Compound & Symmetry & System & Method & Remark & Result & experiment \\
\hline
CaCu$_2$In & R-3m & - & PBEsol & - & formation energy -0.16 eV/atom & - \\
Mg$_2$TaN$_3$ & Cmce & - & r2SCAN & - & volume 12.6 Å³/atom & - \\
tetragonal Au6CeSi2 & P4/mmm, tetragonal & - & PBEsol & - & volume 17.8 Å³/atom & - \\
PuSi$_3$ & Pm-3m & - & r2SCAN & not the ground state; doubtful & Poisson's ratio (Hill average) 0.233; longitudinal speed of sound in a polycrystal 4.693 km/s; transverse speed of sound in a polycrystal 2.770 km/s; elastic Debye temperature 360.0 K & - \\
Mn2V2Cr3Ru & Pmmm & - & LDA & - & net magnetic moment 0.20 μB/atom & - \\
CrMn$_2$Co & Fm-3m & - & HSE06 & doubtful: the cells may be in different spin or electronic states, so their differences needn't come from the stated change & net magnetic moment 1.25 μB/atom & - \\
Li10Zn4O9 & P42/nmc & +1.5% biaxial strain in the (001) plane, other dimensions held & PET-OMat-S (machine-learned potential) & - & energy relative to the unstrained cell 3.042 meV/atom; mean in-plane stress, positive in tension 3.211 GPa & - \\
SrLaInO4 & I4mm & - & TPSS & - & volume 15.5 Å³/atom & - \\
UCuP2 & I4/mmm & +4.5% biaxial strain in the (001) plane & AM05 & - & net magnetic moment 0.34 μB/atom & unstrained UCuP2 (I4/mmm): saturation moment per atom 0.245 μB (single crystal, magnetisation) \\
rhombohedral BS & - & - & SevenNet-l3i5 (machine-learned potential) & doubtful: it includes the strain energy of another functional's geometry & formation energy -0.43 eV/atom & - \\
HfZr$_2$N & Immm & ε$_{biax}$ = +1.5% in the (001) plane & TM & - & theoretical band gap 0.00 eV & - \\
C$_{24}$H$_{12}$B$_2$N$_4$S$_4$ & P-1 & P = 0.5 GPa & HSE06+D3(BJ) & without LO-TO splitting & highest zone-center phonon frequency 3243 cm-1 & - \\
Pb$_3$CdSSe$_3$ & Imm2 & -1% [100] uniaxial strain & PBEsol & - & mean electron effective mass 0.17 m_e & - \\
NbMoCr$_3$C$_2$ & Cm & +2% [001] uniaxial strain, lateral dimensions fixed & PBEsol & doubtful: the average over energy may be far from the value at the Fermi level itself, and can even change the other way & density of states within about 0.2 eV of the Fermi level 0.682 states/eV per atom & - \\
SnSTe & P2$_1$/m & - & r2SCAN+rVV10 & - & density 5.452 g/cm³; mean distance to the nearest neighbour 2.716 Å; lattice constant a 6.287 Å; lattice constant b 4.011 Å; lattice constant c 6.928 Å; β of the conventional cell 103.9 ° & - \\
Ti$_2$Nb$_2$NiAl$_7$ & Imm2 & - & r2SCAN & - & formation energy -0.44 eV/atom & - \\
ordered AgCNTe$_{0.75}$S$_{0.25}$ & Pm & ε$_{biax}$ = +1.5% in the (001) plane & PBEsol & - & volume 24.7 Å³/atom & - \\
In3GaTeSe2S & Pm & - & rev-vdW-DF2 & - & volume 29.4 Å³/atom & - \\
ordered Ta$_{0.25}$Nb$_{0.75}$Ni$_2$Cu & Fmm2 & - & LDA & - & density of states within about 0.4 eV of the Fermi level 0.636 states/eV per atom & - \\
ordered Lu$_4$FeIn$_{0.5}$Ga$_{2.5}$ & I4/mmm & - & PET-OMat-S (machine-learned potential) & - & bulk modulus 72 GPa & - \\
2H-NbSe$_2$ & - & +2% [11-20] uniaxial strain & TPSS & - & density of states within about 0.2 eV of the Fermi level 0.956 states/eV per atom & - \\
RbFeF$_6$ & R-3m & uud state & r2SCANh & - & theoretical band gap 3.17 eV & - \\
HgPb$_4$SSe$_4$ & I4/m & - & HSE06 & - & theoretical smallest direct gap 1.328 eV & - \\
Ga$_2$Al$_2$BP$_5$ & R3m & - & PBEsol & - & hole mass (harmonic mean over directions) 0.268 m_e & - \\